r²SCAN run on CrTi6C4Al in P-6m2 finished: net magnetization = 0.20 μ_B/atom
PBEsol run on Cs2LiInCl6 in P4/mmm finished: cell length a = 5.140 Å, unit-cell parameter c = 10.55 Å, ρ_calc = 3.574 g/cc, average nearest-neighbour interatomic distance = 2.690 Å
PBE run on O₇ScSi₂Y in C2 finished: calculated band gap = 4.64 eV
vdW-DF-cx run on C₅Ge₉Si₂ in Pm finished: mean density of states in a window of roughly ±0.4 eV centred on EF = 0.279 states/eV per atom
GW (G0W0 from PBE) run on antifluorite Rb2S in Fm-3m finished: calculated Eg^dir = 4.089 eV
PBE run on Cr3S4-type Fe₃Se₄, moments aligned ferromagnetically finished: net magnetization = 0.65 μ_B/atom [measured: Fe3Se4 (C2/m): saturation moment per atom = 0.1671 μB (powder, experimental value quoted from Tewari 2020)]
PBEsol run on double perovskite Ba2FeMoO6 in Fm-3m, +1.5% uniaxial strain along [111], other dimensions held finished: average nearest-neighbour interatomic distance = 2.143 Å, smallest first-neighbour distance of barium = 2.845 Å, longest Ba–neighbour distance in the first coordination sphere = 2.875 Å
PBEsol run on GeMgN₂ in P2₁/c, under biaxial strain of -1% in the (010) plane finished: cell length a = 5.483 Å, unit-cell edge length b = 6.590 Å, unit-cell parameter c = 5.486 Å, ρ_calc = 4.189 g/cc, average nearest-neighbour interatomic distance = 1.910 Å, smallest first-neighbour distance of nitrogen = 1.868 Å [measured: unstrained GeMgN2 (Pna21): density = 4.41 g/cm³ (X-ray density, X-ray powder diffraction)]